According to GGA-PBE, BaCaHf2O6 in I-42m has a computed E_gap of 4.08 eV.
At the GGA-PBE level, rock-salt GaN in Fm-3m shows a relative permittivity ε_r (electronic contribution, averaged over directions) of 8.643, a directionally averaged long-wavelength refractive index of 2.940 and a linear birefringence (e-ray index minus o-ray index) of 0.000. When GaN (P63mc) is measured, the electronic permittivity is 5.35. When GaN (hexagonal, P63mc) is measured, the refractive index is 2.33 (at 1240 nm, at 1 eV).
At the PBE+D3(BJ) level, zinc-blende BP in F-43m shows a mean atomic volume of 11.7 A^3/atom. In the lab, BP (F-43m) shows a volume of 11.68 Å³/atom (diffraction).
At the GGA-PBE level, Al2NP in R3m, No. 160 shows a mean atomic volume of 15.3 A^3/atom.
At the LDA level, fluorite-type Al2Cu (+1% isotropic strain within the (111) plane) shows a DOS within ~0.2 eV of E_F of 0.275 states/eV per atom, a mean magnitude of the group velocity on the Fermi surface of 11.51 10⁵ m/s, a strain energy of 1.982 meV/atom and a mean biaxial stress (tension positive) of 2.202 GPa.
At the optB88-vdW level, InB2As3 in P-6m2, No. 187 shows a DOS within ~0.4 eV of E_F of 0.324 states/eV per atom.
According to GGA-PBEsol, MAX-phase Ti2CGe (-0.75% [0001] uniaxial strain) has a strain energy of 0.776 meV/atom and a uniaxial stress (tension positive) of -1.953 GPa.
According to MACE-MPA-0 (machine-learned potential), LiGeNO in Pca2_1, No. 29 has a lowest ω_opt(Γ) (< 0 if imaginary) of 144.2 cm^-1.
According to PW91, SnC5Si2 in P3m1, No. 156 has a DOS within ~0.2 eV of E_F of 0.113 states/eV per atom.
At the TPSS level, MnBi2Te4 in R-3m shows a highest spin magnetic moment among all atomic sites of 4.268 Bohr magnetons. When MnBi2Te4 (R-3m) is measured, the ordered moment is 4.04 μB (for Mn, 10 K, neutron powder diffraction).
At the MS2 level, ScGa2AlO6 in R3 shows a computed lowest direct bandgap of 4.489 eV.
At the HSE06@PBE level, Sn2ZrHfO6 (tin zirconium hafnium oxide) in Pmm2, No. 25 shows a computed lowest direct bandgap of 2.824 eV.
According to r²SCAN, PbAl2ZrO6 (lead aluminum zirconium oxide) in R32, No. 155 has a CBM effective mass of 1.34 m_e.
At the PET-OMat-S (machine-learned potential) level, 4H-metallic silver in P6_3/mmc, No. 194 (+1.2% isotropic strain within the (0001) plane) shows a mean atomic volume of 18.1 A^3/atom. Experimentally, unstrained Ag (P63/mmc) has a volume of 18.04 Å³/atom (diffraction).
At the GGA-PBE level, intermetallic SrZrPd4Ga4 in P4mm, No. 99 shows a ΔE_f of -0.61 eV atom⁻¹.
At the PBE+D3(BJ) level, TiSnSe4 (titanium tin selenide) in P3m1, No. 156 (+1.5% [0001] uniaxial strain) shows a strain energy of 0.464 meV/atom and a uniaxial stress (tension positive) of 0.488 GPa.
According to LDA, Cd2Zn3S3Se2 in R3m, No. 160 (-1.6% isotropic strain within the (0001) plane) has an a-axis length of 3.887 Å, a cell length c of 49.42 Å, a mass density of 5.202 g/cc, a mean NN distance of 2.383 Å, a shortest bond length from Zn to its first coordination sphere of 2.277 Å and a maximum first-shell bond length around zinc of 2.412 Å.
According to GGA-PBEsol, Mg5S4Te in I4/m, No. 87 has a ΔE_f of -1.31 eV atom⁻¹.
At the GGA-PBE level, Mg2PCl in R3m, No. 160 (+2.4% isotropic strain within the (0001) plane) shows an a-axis length of 4.353 Å, a cell length c of 19.42 Å, a mass density of 1.798 g/cc, a mean NN distance of 2.499 Å, a shortest bond length from P to its first coordination sphere of 2.391 Å and a maximum first-shell bond length around phosphorus of 2.525 Å.
At the GGA-PBEsol level, intermetallic EuCd2Ag3 in Cmmm, No. 65 shows a highest spin magnetic moment among all atomic sites of 6.579 Bohr magnetons.
At the GGA-PBE level, tantalum(IV) carbide (TaC) in P6_3/mmc, No. 194 shows a DOS within ~0.2 eV of E_F of 0.420 states/eV per atom.
According to GGA-PBEsol, PtPd3Si4 (platinum palladium silicide) in R3, No. 146 has a mean atomic volume of 14.2 A^3/atom.
At the GGA-PBE level, TiVC2 (titanium vanadium carbide) in P4/mmm, No. 123 (remark: without LO-TO splitting) shows a maximum zone-center phonon frequency (no LO-TO splitting) of 677 cm^-1.
At the LDA level, LaEuO3 (lanthanum europium oxide) in P3m1, No. 156 shows a net magnetic moment μ of 1.20 μB per atom.
At the optB88-vdW level, GaSc3O6 in R3 (+0.5% biaxial strain in the (0001) plane) shows a mean atomic volume of 11.4 A^3/atom.
According to LDA, ScB5P6 in Amm2, No. 38 (at the lattice parameters of AlB5P6) has a DOS within ~0.4 eV of E_F of 0.177 states/eV per atom.
According to PBE+U, Cu3V2MnO6 (copper vanadium manganese oxide) in C2/m, No. 12 has a ΔE_f of -1.74 eV atom⁻¹.
At the CHGNet 0.3.0 (machine-learned potential) level, HfZrTi2Ge4Si4 in C2 (-1.2% uniaxial strain along [100]) shows a mean atomic volume of 16.4 A^3/atom.
At the GGA-PBEsol level, tin(IV) oxide (SnO2) in P4_2/nmc, No. 137 shows a mass density of 7.313 g/cc, an a-axis length of 3.562 Å and a cell length c of 5.394 Å. Measurements on SnO2 (cassiterite, P42/mnm) find a density of 7 g/cm³ (synthetic).
At the GGA-PBE level, Sn3Si5 (tin silicide) in P3m1, No. 156 shows a mean atomic volume of 25.6 A^3/atom.
At the revPBE level, HfZrSnSe6 (hafnium zirconium tin selenide) in P3m1, No. 156 shows a computed lowest direct bandgap of 0.957 eV.
At the LDA level, a nanosheet of LiCuBr2 (lithium copper bromide) (+1% in-plane uniaxial strain perpendicular to the shortest lattice vector) (remark: doubtful: the reference from which the result counts may be unsound) shows an E_vac − E_CBM of 3.21 eV.